Computed values

At the HSE06 level, Ni2Np [R-3m, No. 166] shows a computed energy gap of 0.0 eV.
According to r²SCAN, Cd2HgS2Se [R3m, No. 160] has a computed min. direct gap of 0.435 eV.
At the LDA level, C2H6Cl5SeTa [Cmc21] (+2.25% shear strain between [001] and [100]) (remark: doubtful: the cell may not be fully relaxed) shows a conduction-band effective mass of 4.55 mₑ.
At the r2SCAN0 level, SiCl4 [I-43m] (at 2 GPa) shows a computed energy gap of 8.3 eV.
At the r²SCAN level, C6H10O6 [C2, No. 5] (pressure: 4 GPa) shows a directional harmonic mean hole mass ⟨1/m_h*⟩⁻¹ of 2.121 mₑ.
According to r2SCAN+rVV10, SnAt2 [R-3m, No. 166] (keeping the PbAt2 lattice) has a directional harmonic mean hole mass ⟨1/m_h*⟩⁻¹ of 0.665 mₑ.
At the RPA@r2SCAN level, CuNb [P4/mmm, No. 123] shows an enthalpy of formation of 0.1 eV atom⁻¹.
At the SevenNet-l3i5 (machine-learned potential) level, ordered Hf0.5Zr0.5CoPtZn [P-4m2, No. 115] shows a cell volume per atom of 15 Å³ per atom.
According to WC, In3Ni2Co [P4/mmm, No. 123] (remark: doubtful: it includes the strain energy of another functional's geometry) has an enthalpy of formation of 0.0 eV atom⁻¹.
According to HSE06, Ga2CuPS2 [I-4m2, No. 119] has a cell volume per atom of 19 Å³ per atom.
According to HSE06+D3(BJ), C22H12S2 [P21, No. 4] has a conduction-band effective mass of 1.77 mₑ.
At the PBEsol level, Y4BSeS2 [Imma, No. 74] (ordered, space group Imma, 62% unlike pairs) shows a longitudinal sound velocity v_l (polycrystalline) of 5.929 km/s, a polycrystalline transverse sound velocity of 3.476 km/s and a θ_D^el of 418.8 K.
At the r²SCAN level, FrCu3S2 [P-3m1] shows a computed min. direct gap of 1.958 eV.
At the r²SCAN level, BaNb5O8 [P4/m] shows a computed energy gap of 0.0 eV.
At the MS2 level, InSb4S7 [P-3m1] shows a DOS near E_F (about ±0.4 eV) of 0.247 states/eV per atom.
At the PET-OMat-S (machine-learned potential) level, TiRuRhTl [F-43m] (on the lattice of TiRuRhAl) shows a longitudinal sound velocity v_l (polycrystalline) of 6.052 km/s, a polycrystalline transverse sound velocity of 2.889 km/s and a θ_D^el of 400.5 K.
According to rev-vdW-DF2, Ti3SnSe3Te5 [P3m1] has a DOS near E_F (about ±0.4 eV) of 0.656 states/eV per atom.
At the TPSSh level, LaGdO3 [P63/mmc, No. 194] shows a magnetization M of 1.4 μB per atom.
According to HSE06, Ni5Au2Rh4 [P-1, No. 2] (keeping the Co2Rh4Ni5 lattice) (remark: doubtful) has a magnetization M of 0.8 μB per atom.
At the PBEsol level, wurtzite magnesium selenide [P63mc, No. 186] (under uniaxial strain of -2.25% in the [1-100] direction) shows a ⟨ε_⊥⟩ of 0.824 %.
At the vdW-DF3-opt2 level, HgSe (mercuric selenide) [P42/mnm, No. 136] shows a cell volume per atom of 31 Å³ per atom. In experiments on HgSe (F-43m), the volume is 27.98 Å³/atom (diffraction).
According to TM, ordered Ba0.5Sr0.5MgIn3 [C222, No. 21] (biaxial ε_∥ = -1.5%, (001) plane) has a DOS near E_F (about ±0.2 eV) of 0.310 states/eV per atom.
At the PBE+U level, Cr2YLiO6 [Pmn21, No. 31] shows a magnetization M of 0.4 μB per atom.
At the r²SCAN level, Mn2NbZr2 [Immm, No. 71] shows a bulk modulus B of 156 GPa.